DFT results

crystal & symmetry & system & experimental value & functional & remark & result \\
\hline
Ni3Nb & Pm-3m & under 7.5 GPa & - & LDA & - & mean density of states in a window of roughly ±0.2 eV centred on E_F 1.654 states/eV per atom; average v_F 1.658 10⁵ m/s; maximum local spin moment 0.000 Bohr magnetons \\
Sn4Ni3Co & P2/m & - & - & WC & - & mean density of states in a window of roughly ±0.2 eV centred on E_F 0.558 states/eV per atom \\
CaCu5-type Co5La & P6/mmm & - & ordered moment = 1.6 μB (for Co, 293 K, time-of-flight neutron powder diffraction) & rSCAN & - & mean density of states in a window of roughly ±0.2 eV centred on E_F 1.312 states/eV per atom; spin polarisation in the vicinity of the Fermi level -77.69 %; maximum local spin moment 1.770 Bohr magnetons \\
Ca3Hg2 & P4/mbm & +1.5% biaxial strain in the (110) plane & - & LDA & - & mean density of states in a window of roughly ±0.2 eV centred on E_F 0.799 states/eV per atom \\
GaBi & P63/mmc & - & - & PBE & - & mean density of states in a window of roughly ±0.2 eV centred on E_F 0.563 states/eV per atom; total energy with respect to the CsCl structure type -0.56 meV/atom \\
MgAl2 & Fd-3m & - & - & PBE & - & mean density of states in a window of roughly ±0.2 eV centred on E_F 0.348 states/eV per atom \\
SbNbC2 & P63mc & on the lattice of SbVC2 & - & LDA & - & mean density of states in a window of roughly ±0.2 eV centred on E_F 0.417 states/eV per atom \\
GaAlAsBi & R3m & - & - & PBE & - & mean density of states in a window of roughly ±0.2 eV centred on E_F 0.094 states/eV per atom \\
Sn2Fe5MnGe2 & Cm & +1% [100] uniaxial strain & - & PBE & - & mean density of states in a window of roughly ±0.2 eV centred on E_F 0.523 states/eV per atom; spin polarisation in the vicinity of the Fermi level -4.08 %; maximum local spin moment 2.167 Bohr magnetons; ΔE vs. the undeformed cell 0.978 meV/atom; applied uniaxial stress (σ > 0 for tension) 1.967 GPa \\
CdI2-type ferrous chloride & - & - & FeCl2 (R-3m): ordered moment = 4.2 μB (for Fe, 4.2 K) & r2SCAN+rVV10 & - & mean density of states in a window of roughly ±0.2 eV centred on E_F 0.698 states/eV per atom; average v_F 1.666 10⁵ m/s; spin polarisation in the vicinity of the Fermi level -100 %; maximum local spin moment 3.608 Bohr magnetons \\
CoNiI4 & C2/m & +2% biaxial strain in the (100) plane & - & rev-vdW-DF2 & - & mean density of states in a window of roughly ±0.2 eV centred on E_F 0.775 states/eV per atom; spin polarisation in the vicinity of the Fermi level 43.61 %; maximum local spin moment 1.120 Bohr magnetons; ΔE vs. the undeformed cell 5.962 meV/atom; average in-plane stress (σ_xx + σ_yy)/2 (tensile > 0) 1.731 GPa \\
yttrium monochloride & R-3m & - & - & r2SCAN+rVV10 & doubtful: the average over energy may be far from the value at the Fermi level itself, and can even change the other way & mean density of states in a window of roughly ±0.2 eV centred on E_F 1.806 states/eV per atom \\
Cd2CuMn & P4/mmm & (001) biaxial strain, ε_∥ = +2.4%, ε_⊥ = 0 & - & PBEsol & - & mean density of states in a window of roughly ±0.2 eV centred on E_F 0.619 states/eV per atom; spin polarisation in the vicinity of the Fermi level -51.45 %; maximum local spin moment 3.894 Bohr magnetons \\
Pb2Cd2PtAu & F222 & - & - & PBE+rVV10L & doubtful & mean density of states in a window of roughly ±0.2 eV centred on E_F 0.497 states/eV per atom \\
Pb2Si3C3Sn2 & R3m & - & - & r2SCAN & - & mean density of states in a window of roughly ±0.2 eV centred on E_F 0.287 states/eV per atom \\
MoReTe4 & P-6m2 & - & - & LDA & - & mean density of states in a window of roughly ±0.2 eV centred on E_F 0.660 states/eV per atom; maximum local spin moment 0.000 Bohr magnetons \\
Ni & Im-3m & - & Ni (Fm-3m): ordered moment = 0.6 μB (for Ni, reduced to saturation at 0 K) & PBEsol & - & mean density of states in a window of roughly ±0.2 eV centred on E_F 1.690 states/eV per atom; average v_F 2.669 10⁵ m/s; spin polarisation in the vicinity of the Fermi level -56.12 %; maximum local spin moment 0.508 Bohr magnetons \\
ZrVSe2Te2 & - & sheet, +2.4% biaxial strain in its plane & - & PW91 & - & mean density of states in a window of roughly ±0.2 eV centred on E_F 0.599 states/eV per atom; spin polarisation in the vicinity of the Fermi level 74.67 %; maximum local spin moment 1.316 Bohr magnetons \\
FeTiO3 & R3c & - & FeTiO3 (R-3): ordered moment = 4 μB (for Fe, approximate, neutron diffraction) & LDA & - & mean density of states in a window of roughly ±0.2 eV centred on E_F 0.433 states/eV per atom; spin polarisation in the vicinity of the Fermi level -99.43 %; maximum local spin moment 3.339 Bohr magnetons \\
iron selenide & F-43m & - & - & rev-vdW-DF2 & not the ground state & mean density of states in a window of roughly ±0.2 eV centred on E_F 0.871 states/eV per atom; average v_F 4.057 10⁵ m/s; spin polarisation in the vicinity of the Fermi level 20.37 %; maximum local spin moment 0.623 Bohr magnetons; relative energy E_rel (reference: P63/mmc structure) 157.0 meV/atom \\
Hf2TaN3 & P-6m2 & - & - & AM05 & - & mean density of states in a window of roughly ±0.2 eV centred on E_F 0.567 states/eV per atom \\
PtAgMg2 & Fm-3m & under 8 GPa & - & r2SCAN & - & mean density of states in a window of roughly ±0.2 eV centred on E_F 0.287 states/eV per atom \\
Al2Ni5Pt & R-3m & - & - & SCAN & doubtful & mean density of states in a window of roughly ±0.2 eV centred on E_F 0.728 states/eV per atom \\
rhodium aluminide & Pm-3m & with the lattice vectors of NiAl & - & r2SCAN & - & mean density of states in a window of roughly ±0.2 eV centred on E_F 0.185 states/eV per atom; average v_F 7.150 10⁵ m/s \\
L12 Ni3Fe & Pm-3m & - & ordered moment = 3.1 μB (single crystal, for Fe, 300 K, atomically ordered, neutron scattering) & SCAN & - & mean density of states in a window of roughly ±0.2 eV centred on E_F 0.592 states/eV per atom; average v_F 3.902 10⁵ m/s; spin polarisation in the vicinity of the Fermi level -53.72 %; maximum local spin moment 3.200 Bohr magnetons \\
cubic perovskite BaMoO3 & Pm-3m & - & shear modulus = 94 GPa (cubic perovskite) & PBEsol & - & mean density of states in a window of roughly ±0.2 eV centred on E_F 0.370 states/eV per atom; polycrystalline shear modulus in the Voigt-Reuss-Hill approximation 96.73 GPa; Hill-averaged Young's modulus 249.4 GPa; elastic tensor component C11 336.5 GPa; elastic tensor component C12 127.4 GPa; elastic tensor component C44 91.85 GPa \\
Zr2ScZn & Pmm2 & under 6 GPa & - & RPBE & - & mean density of states in a window of roughly ±0.2 eV centred on E_F 0.981 states/eV per atom \\
In2RhLi & Fm-3m & - & - & vdW-DF-cx & - & mean density of states in a window of roughly ±0.2 eV centred on E_F 0.378 states/eV per atom; average v_F 8.870 10⁵ m/s; polycrystalline shear modulus in the Voigt-Reuss-Hill approximation 38.15 GPa; Hill-averaged Young's modulus 100.8 GPa; elastic tensor component C11 115.6 GPa; elastic tensor component C12 83.13 GPa \\
TaWTe4 & P-6m2 & -1.5% (0001) biaxial strain & - & PBEsol & - & mean density of states in a window of roughly ±0.2 eV centred on E_F 0.580 states/eV per atom \\
Laves phase Bi2Cs & - & - & - & revPBE+D3(BJ) & doubtful & mean density of states in a window of roughly ±0.2 eV centred on E_F 0.728 states/eV per atom \\
CrNbP8 & C2 & with the lattice vectors of VCrP8 & - & PBEsol & - & mean density of states in a window of roughly ±0.2 eV centred on E_F 0.256 states/eV per atom \\
MoSi2-type Hf2Cu & I4/mmm & +2.4% uniaxial strain along [001], other dimensions held & - & RPBE & - & mean density of states in a window of roughly ±0.2 eV centred on E_F 0.493 states/eV per atom; average v_F 4.012 10⁵ m/s \\